Simulation summary

PBEsol gives Fe2Co5Ni (I4/mmm) (remark: without LO-TO splitting) a maximum zone-center phonon frequency (no LO-TO splitting) of 307 cm^-1.
PET-MAD-S 1.6 (machine-learned potential) gives SrCa2TeN4 (Pmn21) (remark: without LO-TO splitting) a maximum zone-center phonon frequency (no LO-TO splitting) of 708 cm^-1.
SevenNet-l3i5 (machine-learned potential) gives RbKNaSb (P-6m2) (remark: without LO-TO splitting) a maximum zone-center phonon frequency (no LO-TO splitting) of 138 cm^-1.
SevenNet-0 (machine-learned potential) gives Ca1 F5 Pd1 (Immm) (remark: doubtful: it relaxed to a cell whose proportions differ from the given one's by over 8%; without LO-TO splitting) a maximum zone-center phonon frequency (no LO-TO splitting) of 493 cm^-1.
MEAM (force field) gives Co4 Fe1 Mn3 (Pmmm) (remark: without LO-TO splitting) a maximum zone-center phonon frequency (no LO-TO splitting) of 317 cm^-1.
PBEsol predicts that Ba3ZnAs2O (P4/mmm) (remark: without LO-TO splitting) has a maximum zone-center phonon frequency (no LO-TO splitting) of 347 cm^-1.
PBEsol gives Fe1 Ir1 Ti2 (P4/mmm) (remark: without LO-TO splitting) a maximum zone-center phonon frequency (no LO-TO splitting) of 358 cm^-1.
r2SCAN predicts that L10 FeNi (P4/mmm) (at a pressure of 4 GPa) (remark: without LO-TO splitting) has a maximum zone-center phonon frequency (no LO-TO splitting) of 317 cm^-1.
MACE-MPA-0 (machine-learned potential) predicts that Ag1 Al5 Pt1 Rh1 (P3m1) (remark: without LO-TO splitting) has a maximum zone-center phonon frequency (no LO-TO splitting) of 303 cm^-1.
HSE06 gives Ag1 Cu4 Ga1 (Cmmm) (remark: without LO-TO splitting) a maximum zone-center phonon frequency (no LO-TO splitting) of 214 cm^-1.
SevenNet-l3i5 (machine-learned potential) predicts that Au6 Ti1 Y1 (Pmm2) (remark: without LO-TO splitting) has a maximum zone-center phonon frequency (no LO-TO splitting) of 156 cm^-1.
PET-OMat-S (machine-learned potential) gives In3GaP4 (Amm2) (remark: without LO-TO splitting) a maximum zone-center phonon frequency (no LO-TO splitting) of 324 cm^-1.
PBEsol predicts that CdZn3S3Se (Cm) (remark: without LO-TO splitting) has a maximum zone-center phonon frequency (no LO-TO splitting) of 319 cm^-1.
MACE-MPA-0 (machine-learned potential) predicts that Ag3 Cr1 Te4 (P-43m) (remark: without LO-TO splitting) has a maximum zone-center phonon frequency (no LO-TO splitting) of 240 cm^-1.
EAM (force field) predicts that Al4 Cu3 Pt9 (Amm2) (remark: doubtful: it relaxed to a cell whose proportions differ from the given one's by over 8%; without LO-TO splitting) has a maximum zone-center phonon frequency (no LO-TO splitting) of 303 cm^-1.
rVV10 predicts that HgInTeI (P3m1) (remark: without LO-TO splitting) has a maximum zone-center phonon frequency (no LO-TO splitting) of 182 cm^-1.
rVV10 predicts that C1 Cl1 N1 (I4mm) (remark: without LO-TO splitting) has a maximum zone-center phonon frequency (no LO-TO splitting) of 2173 cm^-1. Experiment gives C1 Cl1 N1 (Pmmn) a highest zone-centre phonon of 2210 cm⁻¹ (polycrystal, 78 K, Raman).
PET-OMAD-S+D3(BJ) (machine-learned potential) gives Cu2 I4 Mg1 (Cmmm) (remark: without LO-TO splitting) a maximum zone-center phonon frequency (no LO-TO splitting) of 259 cm^-1.
LDA predicts that CdSb2 (I4122) (remark: without LO-TO splitting) has a maximum zone-center phonon frequency (no LO-TO splitting) of 177 cm^-1.
LDA gives LiCl (P63mc) (remark: without LO-TO splitting) a maximum zone-center phonon frequency (no LO-TO splitting) of 392 cm^-1. Experiment gives LiCl (Fm-3m) a highest zone-centre phonon of 201 cm⁻¹ (film, far-infrared transmission).
SevenNet-l3i5 (machine-learned potential) predicts that Co2 Cu2 Hf1 Zn2 Zr1 (P-4m2) (remark: without LO-TO splitting) has a maximum zone-center phonon frequency (no LO-TO splitting) of 201 cm^-1.
MACE-MPA-0 (machine-learned potential) predicts that La2 O6 Pt1 Zn1 (C2/m) (remark: without LO-TO splitting) has a maximum zone-center phonon frequency (no LO-TO splitting) of 594 cm^-1.
PBEsol gives C1 Hf2 Mn2 Si2 (I4/mmm) (remark: without LO-TO splitting) a maximum zone-center phonon frequency (no LO-TO splitting) of 698 cm^-1.
HSE06+D3 gives GeH3Cl (germyl chloride) (Cmc21) (at a pressure of 2 GPa) (remark: without LO-TO splitting) a maximum zone-center phonon frequency (no LO-TO splitting) of 2255 cm^-1.
PBEsol gives Co3 Nb2 Ni1 Si4 (P-4m2) (remark: without LO-TO splitting) a maximum zone-center phonon frequency (no LO-TO splitting) of 556 cm^-1.
MACE-MPA-0 (machine-learned potential) predicts that Fe4Mn8In3Ga (Pm-3m) (remark: without LO-TO splitting) has a maximum zone-center phonon frequency (no LO-TO splitting) of 246 cm^-1.
PET-OMAD-S (machine-learned potential) predicts that Ag1 Au2 Ca3 Tl3 (P-62m) (remark: without LO-TO splitting) has a maximum zone-center phonon frequency (no LO-TO splitting) of 178 cm^-1.
PET-OMat-S (machine-learned potential) gives Al5 Ge1 Mn6 (Cmmm) (remark: without LO-TO splitting) a maximum zone-center phonon frequency (no LO-TO splitting) of 372 cm^-1.
PBEsol predicts that Ba5 La2 Sn8 Sr1 (I4/mmm) (remark: without LO-TO splitting) has a maximum zone-center phonon frequency (no LO-TO splitting) of 142 cm^-1.
PBEsol predicts that Au1 La1 O3 (Pm-3m) (remark: without LO-TO splitting) has a maximum zone-center phonon frequency (no LO-TO splitting) of 696 cm^-1.
SevenNet-l3i5 (machine-learned potential) gives Nb2TaMo (Fm-3m) (remark: without LO-TO splitting) a maximum zone-center phonon frequency (no LO-TO splitting) of 181 cm^-1.
PBEsol gives SrRuO3 (P21/m) (remark: without LO-TO splitting) a maximum zone-center phonon frequency (no LO-TO splitting) of 726 cm^-1.